Calculated properties

r2SCAN+D3(BJ) predicts that monoclinic Hf2ZrSe4S2 in Cm, no. 8 has a harmonic average of the effective mass of holes over crystal directions of 0.735 m₀.

PBE0 gives Sr2CN2I2 in C2/m a theoretical energy band gap of 5.76 eV.

Experiment gives unstrained ZrNi2Si2 (I4/mmm) a volume of 13.61 Å³/atom (diffraction). HSE06 predicts that tetragonal ZrNi2Si2 in I4/mmm, no. 139 (under biaxial strain of +2.4% in the (001) plane) has a V/N of 13.8 Å3/atom.

LDA gives monoclinic CdGe2O2Br2 in C2/m, no. 12 a V/N of 19.4 Å3/atom.